DFT results

MnSb [P63/mmc] (started as Pnma) was studied in PBEsol, where its volume equals 18.8 Å³/atom. Measurements on it find a volume of 21.42 Å³/atom (diffraction). Pb5S2Se3 [R-3m] was studied in PET-OMat-S (machine-learned potential), where its volume equals 28.8 Å³/atom. Within PBE, brookite (titania) (biaxially strained by -0.8% in the (010) plane) is found to have a volume of 10.9 Å³/atom. When unstrained TiO2 (Pbca) is measured, the volume is 10.72 Å³/atom (diffraction). Within PET-OMat-S (machine-learned potential), PtNi3Si4 [Pm] (at a pressure of 5 GPa) is found to have a volume of 12.6 Å³/atom. In2GaAlO6 [Cm] (uniaxially strained by +2.25% along [010]) was studied in LDA, where its volume equals 11.1 Å³/atom. Hf2Ti2MoN5 [I4mm] was studied in PET-OMat-S (machine-learned potential), where its volume equals 10.7 Å³/atom. zincblende mercuric telluride was studied in CHGNet 0.3.0 (machine-learned potential), where its volume equals 36.9 Å³/atom. As measured, HgTe (F-43m) has a volume of 34.01 Å³/atom (diffraction). Within PBEsol, In5AlN6 [P-4m2] (biaxially strained by +1.5% in the (001) plane) is found to have a volume of 14.6 Å³/atom.